- hexagonal LiO (P63/mmc): PBE0@PBE theoretical band gap 5.21 eV; vs measured: optical gap 3.0 eV (powder, 295 K, UV/Vis diffuse reflectance)